DFT results

SevenNet-0 (machine-learned potential) run on Sn4Si3 (#160) finished: E_f = 0.15 eV/atom
r2SCAN run on Co2AlSi (Fm-3m), spins ferromagnetic finished: mean atomic volume = 10.8 Å^3/atom
AK13 run on RbK4CuAs2 (R-3m) (remark: doubtful) finished: me* = 1.03 m_e
M05 run on La2Zr2O7 (Fd-3m) finished: calculated energy band gap = 6.83 eV
HSE12s run on In3Ag2Co2Sb3 (#156), at 8 GPa finished: density of electronic states g(E) within roughly 0.2 eV on either side of the Fermi level = 0.314 states/eV per atom
PET-OMAD-S (machine-learned potential) run on B1 beryllium monoxide finished: mean atomic volume = 5.9 Å^3/atom [experimental value: BeO (P63mc): volume = 6.90 Å³/atom (diffraction)]
vdW-DF-C09 run on Ti2W10Al3Cu (#42), +4.5% biaxial strain in the (001) plane finished: calculated energy band gap = 0.00 eV
mBJ run on Cd4ZnSe5 (I-4) finished: me* = 0.17 m_e